- RhNi2Co3 (P4/mmm): MACE-MPA-0 (machine-learned potential) cell volume per atom 12 Å³ per atom
- Cs2CdS2 (Ibam), (010) plane strained biaxially by -1.6%: PBEsol cell volume per atom 33 Å³ per atom
- SrAg4In (F-43m): r2SCAN-L cell volume per atom 22 Å³ per atom
- TiSe (P63/mmc): TM cell volume per atom 17 Å³ per atom; vs experiment: volume = 17.06 Å³/atom (diffraction)